| crystal | symmetry | system | method | remark | mean κ_lat (T = 300 K) [W/m·K] | basal-plane (⊥ c) lattice thermal conductivity at T = 300 K [W/m·K] | c-axis component of the lattice thermal conductivity tensor at 300 K [W/m·K] | average lattice thermal conductivity of the isotopically pure crystal at 300 K [W/m·K] | measured |
|---|---|---|---|---|---|---|---|---|---|
| c-boron phosphide | - | under biaxial strain of -1.5% in the (111) plane | PET-MAD-S 1.6 (machine-learned potential) | - | 538.0 | 542.7 | 528.5 | 599.0 | unstrained BP (F-43m): thermal conductivity = 490 W/(m K) (295 K, time-domain thermoreflectance), thermal conductivity = 540 W/(m K) |
| MgBe2N2 | #164 | +1% [0001] uniaxial strain | PET-MAD-S 1.6 (machine-learned potential) | - | 33.53 | 38.69 | 23.22 | 35.16 | - |
| Ga2AlAs3 | #119 | +1.5% [100] uniaxial strain | PET-MAD-S 1.6 (machine-learned potential) | - | 31.93 | 35.93 | 23.93 | 32.49 | - |
| lithia | #225 | under biaxial strain of +2.4% in the (111) plane | PBEsol | doubtful | 15.32 | 14.24 | 17.47 | 15.66 | - |